- (H$_3$O)Ca(HSO$_4$)$_3$ [No. 161]: r2SCAN+rVV10 theoretical energy band gap 6.47 eV
- iron(II) fluoride [No. 12]: r2SCAN atomic volume 11.6 Å³ per atom [measured: FeF2 (P42/mnm): volume 12.17 Å³/atom (diffraction)]